Simulation summary

| Formula | Symmetry | System | Functional | Remark | Result | measured |
|---|---|---|---|---|---|---|
| stannite-type CuZn₂GaSe₄ | - | temperature: 300 | Boltzmann equation in r2SCAN+rVV10 | - | direction-averaged lattice thermal conductivity κL at 300 K from dispersion-corrected r2SCAN 10.0 W/mK; lattice contribution to the thermal conductivity along the least conducting axis at 300 K, calculated by solving the BTE with the r²SCAN functional 9.80 W/mK; anisotropy factor κ_lat(max)/κ_lat(min) at T = 300 K from the BTE with the r2SCAN meta-GGA 1.06; mean ratio of phonon line width to phonon frequency at 300 K (DFT-BTE, r2SCAN) 1.41 %; off-diagonal share of the lattice thermal conductivity at 300 K from r2SCAN Boltzmann transport 1.71 % | - |
| Ta6MnFe17Ga8 | I4mm | - | DFT-r2SCAN | - | formation energy -0.1 eV per atom | - |
| HfWRe₂N₆ | C222₁ | - | DFT-r2SCAN | - | signed distance to the hull of all other phases (positive above) -118 meV atom⁻¹ | - |
| barium hexafluoroantimonate | P-1 | - | DFT-HSE06 | - | calculated bandgap energy 7.4 eV | - |
| Ag₂Pd₃Se₄ | P2₁/c | temperature: 300 | Boltzmann equation in the hybrid HSE06 | k-mesh untested | average κL at 300 K (HSE06, BTE) 1.29 W/mK; lattice contribution to the thermal conductivity at 300 K, minimized over direction (Boltzmann equation, HSE06 hybrid functional) 1.20 W/mK; κL,max/κL,min at 300 K (HSE06, BTE) 1.22 | - |
| Ba2Sr2Bi3SnO12 | R-3 | - | r2SCAN+rVV10 | - | photon-energy span of the optically clear window above the lowest-lying plasmon mode 0.27 eV; spectral width of the hyperbolic region 0.00 eV; CIELAB chroma C*ab 5; CIE L* 40; CIELAB a* 5; b* value -2 | - |
| Zn4SiO6 | P3 | - | DFT-HSE06 | - | magnetic moment per atom 0.0 μ_B/atom | - |
| AlHS | R3m | - | HSE06+D3 | - | volume 18 Å³ per atom | - |
| tellurium dioxide | Fm-3m | - | DFT-r2SCAN | - | magnetic moment per atom 0.0 μ_B/atom | - |
| K₂NaAlH₂F₄ | I4/mmm | - | r2SCAN+rVV10 | - | incompressibility 48 GPa | - |
| LaNpO₄ | P4/mmm | - | r2SCAN+U | - | formation energy -3.5 eV per atom | - |
| Cu₂SiTe₃ | Pnma | temperature: 900, bands: hse06, carriers: holes, doping: 19 | strained cells' levels (r2SCAN, without spin-orbit coupling) | - | valence-band deformation potential 2.5 eV | - |
| hexagonal La2O3 | P-3m1 | - | DFT-HSE06 | - | volume 16 Å³ per atom | La2O3 (Ia-3): volume = 18.62 Å³/atom (diffraction) |
| LaDyTi₂O₅S₂ | I4mm | - | DFT-r2SCAN | - | density ρ 5.28 g cm⁻³; signed distance to the hull of all other phases (positive above) 10 meV atom⁻¹ | - |
| tungsten dioxide | C2/c | - | r2SCAN+U | - | volume 13 Å³ per atom | WO2 (P21/c): volume = 11.09 Å³/atom (diffraction) |
| ZnIn₂Ga₂O₇ | P6₃mc | - | DFT-r2SCAN | - | density ρ 6.53 g cm⁻³; signed distance to the hull of all other phases (positive above) 28 meV atom⁻¹; crystal binding energy relative to isolated atoms 4.57 eV per atom | - |
| LaAlN₂ | P2₁/c | - | DFT-HSE06 | without LO-TO splitting | highest-frequency Γ mode without LO–TO splitting 819 cm-1 | - |
| CuAu₃Ga₂Al₂Te₈ | P-4 | temperature: 600, bands: hse06, carriers: holes, doping: 19 | derived from AMSET without the carriers' screening of phonons (r2SCAN's bands fitted to HSE06's, with spin-orbit coupling), and from the phonons' Boltzmann equation (r2SCAN) | - | maximum p-type thermoelectric figure of merit at 600 K (κL scaled from 300 K) 2.42 | - |
| BiIn2GaO5 | P-6m2 | - | DFT-r2SCAN | - | density ρ 7.85 g cm⁻³; signed distance to the hull of all other phases (positive above) 36 meV atom⁻¹; crystal binding energy relative to isolated atoms 4.38 eV per atom; D(EF) 0.06 per eV per atom | - |
| Mg₇Co₄CuH₂₄ | R3m | - | DFT-r2SCAN | - | volume 7 Å³ per atom | - |
| BaPdO₃ | P6₃/mmc | (41-50) slab | r2SCAN+rVV10 | perhaps lowered by a distortion | surface energy σ 1.2 J m⁻² | - |
| LiLa₂Mg₁₆ | R3m | (11-23) slab | DFT-r2SCAN | - | surface energy σ 0.9 J m⁻² | - |
| Mg₂HfIr₂Ag | P-3m1 | - | DFT-r2SCAN | - | bulk resistivity at room temperature 18 micro-ohm cm | - |
| LiMg₃Be₇BN₈ | P3m1 | - | DFT-HSE06 | - | calculated bandgap energy 5.2 eV | - |